## Zr2Fe2In (P4/mbm)
MS-PBEl results
electronic density of states near the Fermi level (within about 0.4 eV): 0.730 states/eV per atom
electron spin polarization in an energy window around E_F: -5.45 %
highest spin moment of any atom: 2.102 μ_B

## Ti2CoAl (I4/mmm), neutral Al vacancy, 32-atom cell
GGA-PBEsol results
electronic density of states near the Fermi level (within about 0.4 eV): 1.082 states/eV per atom
electron spin polarization in an energy window around E_F: 3.93 %
total magnetization of the cell: 1.58 μ_B
highest spin moment of any atom: 0.412 μ_B

## Yb3Pd4 (R-3), tantalum at the ytterbium position (TaYb), 1 out of 12
r²SCAN results
remark: doubtful
electronic density of states near the Fermi level (within about 0.4 eV): 6.114 states/eV per atom

## ScAgGa (P-6m2), neutral hydrogen interstitial (H_i), 36 atoms per supercell
r2SCAN-L results
electronic density of states near the Fermi level (within about 0.4 eV): 0.577 states/eV per atom

## ScIrCoB2 (I-4m2), neutral Ir vacancy, 25-atom cell
HSE results
remark: doubtful: the average over energy may be far from the value at the Fermi level itself, and can even change the other way
electronic density of states near the Fermi level (within about 0.4 eV): 0.326 states/eV per atom

## Zr5AlSb3 (P6_3/mcm), neutral aluminum vacancy defect (VAl), 36 atoms per supercell
r2SCAN+SOC results
electronic density of states near the Fermi level (within about 0.4 eV): 0.514 states/eV per atom

## CrMn2Pt (P4/mmm)
v2-sregTM results
remark: doubtful
electronic density of states near the Fermi level (within about 0.4 eV): 0.859 states/eV per atom
electron spin polarization in an energy window around E_F: -32.39 %
highest spin moment of any atom: 2.496 μ_B

## Pt2Se3Te (P2/m), neutral selenium vacancy defect (VSe) (site 3 of 3), 24 atoms per supercell
HSE results
electronic density of states near the Fermi level (within about 0.4 eV): 0.238 states/eV per atom

## Mn3IrSi (P2_13)
GGA-PBEsol results
electronic density of states near the Fermi level (within about 0.4 eV): 1.060 states/eV per atom
electron spin polarization in an energy window around E_F: 19.43 %
highest spin moment of any atom: 1.946 μ_B
expt.: ordered moment 2.92 μB (for Mn, 5 K, powder neutron diffraction)

## A15 Ti3Ir
TPSS results
electronic density of states near the Fermi level (within about 0.4 eV): 1.312 states/eV per atom

## YCu3Ga2 (Cmmm), zinc at the copper position (ZnCu) (8-fold site), 1 out of 18
vdW-DF-C09 results
electronic density of states near the Fermi level (within about 0.4 eV): 0.354 states/eV per atom

## Ba3Fe2BiO9 (P-3m1), neutral barium vacancy defect (VBa) (site 1 of 2), 30 atoms per supercell
r²SCAN results
electronic density of states near the Fermi level (within about 0.4 eV): 0.260 states/eV per atom
electron spin polarization in an energy window around E_F: -22.00 %
total magnetization of the cell: 13.19 μ_B
highest spin moment of any atom: 2.970 μ_B

## TaNb3W4 (Pmmm)
vdW-DF-cx results
electronic density of states near the Fermi level (within about 0.4 eV): 0.721 states/eV per atom

## TaMo7N8 (Cm), oxygen at the nitrogen position (ON) (site 5 of 6), 1 out of 16
HSEsol results
remark: doubtful: the cell isn't fully relaxed
electronic density of states near the Fermi level (within about 0.4 eV): 0.250 states/eV per atom

## Zr2Ta2MoC5 (C2/m)
HSE results
electronic density of states near the Fermi level (within about 0.4 eV): 0.218 states/eV per atom

## Ti2ZrMoC4 (R3m), neutral carbon vacancy defect (VC) (next to 3 Mo and 3 Zr), 32 atoms per supercell
GGA-PBEsol results
remark: doubtful: the average over energy may be far from the value at the Fermi level itself, and can even change the other way
electronic density of states near the Fermi level (within about 0.4 eV): 0.286 states/eV per atom